Simulation summary

[HSE06+D3(BJ)] C28H18N2O2 in P2_1/c, at 4.5 GPa: calculated minimum direct band gap = 0.656 eV [measured: C28H18N2O2 (P21/c): optical gap 1.7 eV (film, UV-vis absorption edge)]
[rev-vdW-DF2] PtSn2Nb2S10 in P-3m1, at 4 GPa: atomic volume = 19.0 Å^3/atom
[DFT (PBEsol)] Pt5PbP in P4/mmm: elastic constant C33 = 285.0 GPa, elastic constant C44 = 0.84 GPa, isotropic Poisson ratio (VRH) = 0.442, isotropic aggregate V_P = 3.645 km/s, polycrystalline transverse sound velocity = 1.176 km/s, Debye temperature derived from elastic moduli = 157.0 K
[SevenNet-l3i5 (machine-learned potential)] NaNi2Ga in P6_3/mmc: elastic constant C44 = 4.56 GPa, isotropic Poisson ratio (VRH) = 0.310
[PET-MAD-S 1.6 (machine-learned potential)] SbInF6 in R-3: atomic volume = 15.9 Å^3/atom
[r2SCAN meta-GGA] Hg5Se4Te in P3m1, -0.5% uniaxial strain along [0001]: mean transverse normal strain = 0.154 %
[r2SCAN meta-GGA] TaNb5N6 in Amm2: formation energy = -1.38 eV per atom
[HSE06 hybrid DFT] MnInF6 in R-3m: net magnetization = 0.25 μB per atom
[r2SCAN meta-GGA] HfTaTi2O8 in C2/m, +3% biaxial strain in the (001) plane: unit-cell edge length a = 9.699 angstrom, lattice constant b = 6.356 angstrom, c-axis lattice parameter = 4.531 angstrom, theoretical density = 6.934 g cm⁻³, mean nearest-neighbor separation = 2.013 angstrom, minimum distance from O to its nearest neighbors = 2.003 angstrom
[MACE-MPA-0 (machine-learned potential)] HfTi3Si2C6 in P3m1, +0.8% uniaxial strain along [11-20]: atomic volume = 12.7 Å^3/atom
[SOGGA11] Ga3In4As4Sb3 in R3m, +2% biaxial strain in the (0001) plane: E_strained − E_unstrained = 6.744 meV atom⁻¹, half-trace of the in-plane stress tensor (compression negative) = 1.860 GPa
[DFT (PBEsol)] Rb2CaMgBi2 in P-4m2 (remark: doubtful): average electronic part of the relative permittivity = 8.995, zero-frequency electronic refractive index (directional average) = 2.999